Computed values

* Ru₂Pb₃O₇ (#139): GGA-PBEsol V/N 13 Å³/atom
* LiAuSb (P-43m): PET-OMat-S (machine-learned potential) highest zone-center phonon frequency of the computed cell 293.2 cm-1, energy difference ΔE with respect to the F4̄3m ordered configuration 89.42 meV per atom
* Al₂CuAgSe₄ (#82): GGA-PBEsol enthalpy of formation -0.6 eV/atom
* PbSc₂Si (#31): GGA-PBE enthalpy of formation -0.5 eV/atom
* ordered Zr₀.₅Ti₀.₅N (#123), under an applied pressure of 3 GPa: GGA-PBE lowest ω_opt(Γ) (< 0 if imaginary) 219.7 cm-1
* ordered K₀.₅Na₀.₅H₂N (#6), under an applied pressure of 3 GPa: LDA (remark: doubtful) directionally averaged hole effective mass (harmonic mean) 1.048 mₑ
* In2AsSb (P-4m2): GGA-PBEsol V/N 31 Å³/atom
* SnTi₅As₆ (#12): r²SCAN enthalpy of formation -0.8 eV/atom
* Ti₃WO₈ (#21), +3% biaxial strain parallel to (010): GGA-PBEsol (remark: doubtful) strain energy per atom 17.75 meV per atom
* Bi2Te2Se (R-3m), -3% biaxial strain in the (0001) plane: PBE+D3(BJ) (remark: without LO-TO splitting) highest Γ-point phonon frequency 158 cm-1; vs experimental value: unstrained Bi2Te2Se (R-3m): highest zone-centre phonon = 154.7 cm⁻¹ (4 K, Raman scattering)
* ordered MoS₀.₇₅SeTe₀.₂₅ (#8), +0.8% [010] uniaxial strain: GFN1-xTB (tight binding) average electron effective mass 0.79 mₑ
* PtVS₄ (#10), constrained to the TaPtS₄ lattice: r²SCAN net magnetization 0.2 μB/atom